Calculated properties

Q: What does MACE-MPA-0 (machine-learned potential) give for Al₄GaBP₆ (Cm) (uniaxial [010] strain of +2%)?
A: The strain energy per atom is 2.637 meV per atom and the stress along the uniaxial loading direction (positive for tension) is 2.162 GPa.

Q: What does r²SCAN give for Sn₄Pb₂Se₅Te (P3m1) (remark: doubtful: the gap is so narrow that the bands may be inverted)?
A: The directional harmonic mean hole mass ⟨1/m_h*⟩⁻¹ is 0.147 mₑ.

Task: estimate the r²SCAN result for ZrVF6 (I4/mmm).
Answer: average volume per atom 16.9 Å³ per atom
In the lab, ZrVF6 (Fm-3m) shows a volume of 16.74 Å³/atom (diffraction).

Task: estimate the BLYP result for In₂CuAuSb₄ (P3m1) (remark: doubtful).
Answer: density of states N(E) averaged over approximately E_F ± 0.2 eV 0.462 states/eV per atom

Q: What does PBEsol give for Al₅GaFe₄ (P4/mmm) (ferromagnetic order)?
A: The shear sound speed (polycrystalline) is 3.803 km/s and the θ_D^el is 546.1 K.

Q: What does PBEsol give for PtMnSi₂ (P2₁)?
A: The density of states N(E) averaged over approximately E_F ± 0.2 eV is 0.311 states/eV per atom, the spin polarization ratio near the Fermi energy is -37.62 % and the largest single-site spin moment (m_max) is 1.118 Bohr magnetons.

Task: estimate the r²SCAN result for NbNiGe (Pnma) (+2% biaxial strain in the (001) plane, other dimensions held).
Answer: density of states N(E) averaged over approximately E_F ± 0.4 eV 0.603 states/eV per atom, strain energy per atom 15.39 meV per atom and average in-plane stress (σ_xx + σ_yy)/2 (tensile > 0) 8.524 GPa

Task: estimate the HISS result for AuZnGa2 (Cmcm).
Answer: average volume per atom 17.4 Å³ per atom

Q: What does PET-MAD-S 1.6+D3(BJ) (machine-learned potential) give for MgAg₂SiSeTe₃ (Cm)?
A: The B_0 is 47 GPa.

Task: estimate the PBEsol result for Zr2PdMn3Al2 (P3m1) (spins ferromagnetic).
Answer: average volume per atom 16.0 Å³ per atom

Q: What does HSE06 give for TaLaBa₂O₆ (C2/m)?
A: The calculated E_g is 5.10 eV.

Task: estimate the rev-vdW-DF2 result for orpiment (As₂S₃) (uniaxial [001] strain of -2.4%).
Answer: calculated E_g 1.45 eV
When unstrained As2S3 (monoclinic, P21/c) is measured, the band gap is 2.5 eV.

Task: estimate the BEEF-vdW result for TaS₂ (R3̄m).
Answer: density of states N(E) averaged over approximately E_F ± 0.2 eV 0.531 states/eV per atom and average Fermi velocity 4.947 10⁵ m/s

Task: estimate the MS2 result for NaLiB2C2 (P-6m2) (+3% uniaxial strain along [0001]).
Answer: calculated direct band gap 0.950 eV

Task: estimate the PET-OMAD-S (machine-learned potential) result for Hg3MgS4 (Amm2).
Answer: G_H 15.09 GPa, Hill-averaged Young's modulus 41.61 GPa, isotropic Poisson ratio (VRH) 0.379, polycrystalline longitudinal sound velocity 3.487 km/s, shear sound speed (polycrystalline) 1.539 km/s and θ_D^el 177.9 K

Q: What does HISS give for CdPd₇ (Fm3̄m)?
A: The calculated E_g is 0.00 eV.

Task: estimate the MACE-MPA-0 (machine-learned potential) result for BaGe₄O₉ (P321) (-0.8% (112̄0) biaxial strain).
Answer: strain energy per atom 0.893 meV per atom and average in-plane stress (σ_xx + σ_yy)/2 (tensile > 0) -1.301 GPa

Q: What does PBEsol give for Au2SO3 (P21/c)?
A: The ΔE_f is -0.59 eV atom⁻¹.

Q: What does PBEsol give for Au₄V (C2/m) (-0.8% (001) biaxial strain)?
A: The net spin moment is 0.00 μ_B/atom.
As measured, unstrained Au4V (I4/m) has a saturation moment per atom of 0.2 μB (approximate, one of several experimental values).

Task: estimate the MACE-MPA-0 (machine-learned potential) result for MoCr₂WTi₂ (C2/m).
Answer: ΔE_f -0.01 eV atom⁻¹

Task: estimate the TASK result for Ga2Al4P3Sb3 (P-4m2) (P-4m2 order with 22% unlike pairs) (remark: doubtful).
Answer: electron effective mass 0.25 mₑ

Q: What does PBEsol give for NbWTiC₃ (P3m1)?
A: The ΔE_f is -0.52 eV atom⁻¹.

Q: What does PBEsol give for Ni3Ag2Cu2 (C2/m)?
A: The Ni-site bond length averaged over the 12 nearest neighbours is 2.597 angstrom.

Q: What does HSE06 give for InIrF6 (R-3)?
A: The ΔE_f is -2.08 eV atom⁻¹.